{"formula": "cubic LaAgO3", "sg": "Pm-3m, #221", "xc": "SevenNet-l3i5 (machine-learned potential)", "V/N [Å³ per atom]": 13.9}
{"formula": "Zn2STe", "sg": "R3m", "xc": "PBEsol", "V/N [Å³ per atom]": 23.5}
{"formula": "tetragonal YBa2Cu3O6", "sg": "P4/mmm, #123", "xc": "PBEsol", "V/N [Å³ per atom]": 14.4, "lab value": "volume = 14.75 Å³/atom (diffraction)"}
{"formula": "orthorhombic TaVO5", "sg": "Pmc21, #26", "case": "+3% isotropic strain within the (001) plane", "xc": "PET-OMAD-S+D3(BJ) (machine-learned potential)", "V/N [Å³ per atom]": 15.4, "lab value": "unstrained TaVO5 (Pnma): volume = 16.19 Å³/atom (diffraction)"}
{"formula": "cubic LaMn2", "sg": "Fd-3m, #227", "xc": "SevenNet-l3i5 (machine-learned potential)", "remark": "not the ground state", "V/N [Å³ per atom]": 17.8}
{"formula": "HfTi3C3Si", "sg": "R3m", "xc": "PBEsol", "V/N [Å³ per atom]": 12.0}
{"formula": "triclinic C8H6F4", "sg": "P-1, #2", "xc": "r²SCAN+D3(BJ)", "V/N [Å³ per atom]": 9.2}
{"formula": "monoclinic NbVSe4", "sg": "Pm, #6", "xc": "rVV10", "V/N [Å³ per atom]": 22.1}